Within HSEsol, Nb3LiO8 (space group P2_1/c) is found to have an atomic volume of 11 Å³/atom. Experiment gives it a volume of 11.40 Å³/atom (diffraction).

Within PET-MAD, harmonic, on a structure that the potential relaxed and DFT didn't, scheelite WCaO4 (remark: without LO-TO splitting) is found to have an ω_max(Γ) of 935 cm^-1. Experiment gives it a highest zone-centre phonon of 912 cm⁻¹ (scheelite, single crystal, Raman, Ag mode).

orthorhombic SrPbO3 (space group Pnma) was studied in LAK, where its unit-cell parameter a equals 6.092 Å, its lattice parameter b equals 8.437 Å and its c-axis lattice parameter equals 5.935 Å. When SrPbO3 (Pnma) is measured, a = 5.951 Å (powder X-ray diffraction, on the paper's own axes).

yellow-phase SnCsI3 (space group Pnma) (at the r2SCAN+rVV10 geometry) was studied in r²SCANh, where its theoretical band gap Eg equals 2.8 eV.

vacancy-ordered layered perovskite Bi2Cs3Br9 was studied in AM05, where its atomic volume equals 41 Å³/atom. Experiment gives it a volume of 38.79 Å³/atom (diffraction).

Within HSE06, zinc-blende ZnSe (at the r2SCAN geometry) is found to have a theoretical band gap Eg of 2.4 eV. In experiments on ZnSe (F-43m), the band gap is 2.8 eV (0 K).

Within AM05, Ca2Ge (space group Pnma) is found to have an atomic volume of 27 Å³/atom. When Ca2Ge (P63mc) is measured, the volume is 31.39 Å³/atom (diffraction).

Ni3P (space group I-4) was studied in LDA, where its bulk modulus B equals 249 GPa. Experimentally, it has a bulk modulus of 195 GPa (295 K, synchrotron XRD in a diamond anvil cell with neon).

Within optB86b-vdW, NaGe3P3 (space group Pmc2_1) is found to have a theoretical band gap Eg of 1.1 eV. As measured, it has a band gap of 2.06 eV (powder, diffuse reflectance).

Within r2SCAN, cubic BaF2 is found to have a theoretical min. direct gap of 7.51 eV. Experimentally, BaF2 (Fm-3m) has a smallest direct gap of 11.0 eV (fluorite, single crystal, Γ15-Γ1 interband transition, above exciton peak, reflection spectra).

Within r2SCAN, antifluorite Li2Se is found to have a formation energy per atom of -1.4 eV/atom. Experimentally, Li2Se (Fm-3m) has a formation enthalpy of -420.1 kJ/mol, or -1.451 eV/atom (298 K).

Within HSE06, rock-salt SmTe (space group Fm-3m) (4f electrons in the valence) is found to have an aggregate shear modulus of 22.9 GPa, an E_iso of 56.0 GPa, a Poisson's ratio (polycrystalline average) of 0.222, an elastic constant C11 of 84.7 GPa, an elastic constant C12 of 8.0 GPa and an elastic constant C13 of 8.0 GPa.

Within B3LYP, PdCrO2 (space group R-3m) (remark: in its own antiferromagnetic order) is found to have a magnetization M of 0.0 Bohr magnetons per atom.

cubic Laves phase Rh2Sm was studied in AM05, where its formation energy per atom equals -0.7 eV/atom. Experimentally, it has a formation enthalpy of -196.5 kJ/mol (direct synthesis calorimetry at 1273 K).

LiGaO2 (space group Pna21) was studied in r²SCAN+rVV10, where its theoretical band gap Eg equals 3.9 eV. Experiment gives it a band gap of 5.2 eV.

Within vdW-DF3-opt2, spinel ZnCr2S4 (space group Fd-3m) is found to have an aggregate shear modulus of 39.5 GPa, an E_iso of 104 GPa, a Poisson's ratio (polycrystalline average) of 0.313, an elastic constant C11 of 136 GPa, an elastic constant C12 of 70.8 GPa and an elastic constant C13 of 70.8 GPa.